Computed values

We ran LDA on Sb₂S₃ (C2/m) and found that its volume is 22.9 Å³/atom. Experimentally, Sb2S3 (Pnma) has a volume of 24.16 Å³/atom (diffraction).

We ran LDA on a nanosheet of GeBi₂STe₃ (uniaxially strained in-plane by +3%, normal to a shortest lattice vector) and found that its mean distance to the nearest neighbour is 2.887 Å, its height between the outermost atoms is 10.38 Å, its shortest distance from Ge to its first shell of neighbours is 2.779 Å, its longest distance from Ge to its first shell of neighbours is 3.026 Å and its transverse strain in the plane is -0.680 %.

When hexagonal-diamond Ge (P63/mmc) (-0.8% biaxial strain in the (10-10) plane) is calculated with GFN1-xTB (tight binding) (remark: without LO-TO splitting), the top optical phonon is 235 cm-1. In the lab, unstrained Ge (4-layer polytype, P63/mmc) shows a highest zone-centre phonon of 299 cm⁻¹ (powder, Raman).

We ran PBEsol on HfSiC₂ (P3m1) and found that its mean electron mass is 0.34 m_e.

When Cd₂Mg₃Se₃Te₂ (R3m) is calculated with MACE-MPA-0 (machine-learned potential), the bulk modulus is 40 GPa.

We ran SevenNet-l3i5 (machine-learned potential) on CoPt₂NiAl₄ (Pm) (remark: without LO-TO splitting) and found that its top optical phonon is 348 cm-1.

When CaPbO2 (Pmma) is calculated with PBEsol, the bulk modulus is 65 GPa.

When TaFe₆Si₆ (P6/mmm) is calculated with PBE (remark: not the ground state), the density is 7.190 g/cm³, the mean distance to the nearest neighbour is 2.418 Å, the lattice constant a is 4.854 Å, the lattice constant c is 7.747 Å and the mean distance from the Ta site to its 20 nearest neighbours is 2.970 Å.

When GaP (R3̄m) is calculated with GW (G0W0 from PBEsol), the calculated band gap is 1.28 eV. Measurements on GaP (cubic, F-43m) find a band gap of 2.26 eV (300 K).

When CoCu₂Al (P4/mmm) (in the unit cell of RuCu₂Al) is calculated with PBE, the mean distance to the nearest neighbour is 2.560 Å and the mean distance from the Co site to its 14 nearest neighbours is 2.727 Å.

When BaSrZr₂O₆ (Fm3̄m) is calculated with PET-OMat-S (machine-learned potential), the shear modulus (Hill average) is 90.72 GPa, the Young's modulus (Hill average) is 226.5 GPa, the elastic constant C11 is 296.1 GPa, the elastic constant C12 is 76.78 GPa, the elastic constant C44 is 79.89 GPa and the Poisson's ratio (Hill average) is 0.248.

We ran PBE on ordered Sc₀.₇₅Ga₀.₂₅N (P4/mmm) (in the unit cell of Sc₃InN₄) and found that its mean distance to the nearest neighbour is 2.250 Å and its mean distance from the Ga site to its 6 nearest neighbours is 2.270 Å.

We ran PBEsol on ZrNb₃Si₂Ge₂ (Pmm2) (under biaxial strain of -0.8% in the (001) plane) (remark: doubtful) and found that its energy relative to the unstrained cell is 2.392 meV/atom.

When t-LaNbO₄ is calculated with PBE, the volume is 14.4 Å³/atom. As measured, LaNbO4 (C2/c) has a volume of 13.85 Å³/atom (diffraction).

We ran revPBE on ZrSiGe₂ (P4̄m2) and found that its density of states within about 0.2 eV of the Fermi level is 0.574 states/eV per atom and its mean Fermi velocity is 3.038 10⁵ m/s.

When Co₂Ti₂O₇ (Fdd2) is calculated with r²SCAN, the net moment is 0.00 μB/atom.

When Ti2Si3C5 (P3m1) (at 10 GPa) is calculated with PBE, the calculated band gap is 1.15 eV.

We ran r2SCAN+SOC on Zr₃Ti₄N₇ (C2/m) (+1.6% uniaxial deformation along [001]) and found that its density of states within about 0.4 eV of the Fermi level is 0.399 states/eV per atom.

When Ru₃NiSi₄ (Pm) (ε_biax = -3.6% in the (100) plane, all other strains zero) is calculated with PBEsol, the density of states within about 0.2 eV of the Fermi level is 0.355 states/eV per atom and the mean in-plane stress, positive in tension is -21.59 GPa.

We ran MS2 on a nanosheet of CrSnTe₃ and found that its ionization energy is 4.96 eV.

When B2 NiMn is calculated with PBEsol, the density is 7.980 g/cm³, the mean distance to the nearest neighbour is 2.486 Å, the lattice constant a is 2.870 Å and the mean distance from the Mn site to its 12 nearest neighbours is 2.614 Å. As measured, NiMn (Pm-3m) has a = 2.98 Å (diffraction).

We ran PBEsol on ordered AlAs₀.₂₅Sb₀.₇₅ (R3m) and found that its volume is 27.5 Å³/atom.

When NaAg₃I₄ (P4̄3m) (under biaxial strain of -1.5% in the (001) plane) is calculated with PBEsol, the volume is 35.7 Å³/atom.

When a nanosheet of ScFeCl₆ (strained -1% along both in-plane axes) is calculated with PBE, the largest spin moment on one atom is 3.838 μB, the energy relative to the unstrained cell is 0.891 meV/atom and the mean in-plane stress, positive in tension is -0.335 N/m.